Computed values

Co4GaGe3 (space group Pmc21, No. 26), at 1.5 GPa; DFT (PBE); volume 13.2 Å³ per atom
Zr2CSn MAX phase, -0.75% biaxial strain in the (0001) plane; r2SCAN meta-GGA; lattice constant a 3.354 Å; lattice constant c 14.72 Å; density 7.254 g/cm³; mean distance to the nearest neighbour 2.507 Å; shortest distance from C to its first shell of neighbours 2.308 Å; longest distance from C to its first shell of neighbours 2.308 Å [measured: unstrained Zr2CSn (P63/mmc): a = 3.358 Å (powder), density = 7.2 g/cm³ (theoretical density from lattice parameters)]
MoAlB MAB phase (space group Cmcm, No. 63); SCAN; density of states within about 0.2 eV of the Fermi level 0.211 states/eV per atom
ZnGa2S4 (space group R3m, No. 160); r²SCAN+D3(BJ); energy relative to the I-4 structure 148.0 meV/atom